Simulation summary

Compound & Symmetry & Functional & Remark & Result & measured \\
\hline
austenite (Fe) & - & SevenNet-l3i5 (machine-learned potential) & not the ground state & aggregate compressional wave velocity V$_{P}$ 4.966 km s⁻¹; aggregate shear-wave velocity V$_{S}$ 2.812 km s⁻¹; Θ$_{D}$ (elastic) 423.1 K & Fe (Im-3m): longitudinal speed of sound = 5950 m/s (298 K, electrolytic iron), transverse speed of sound = 3200 m/s, Debye temperature = 470 K (compiled low-temperature limit) \\
trigonal GeHg$_{2}$SnO$_{5}$ & P3m1, #156 & PBE+D3(BJ) & - & volume 14.8 Å^3/atom & - \\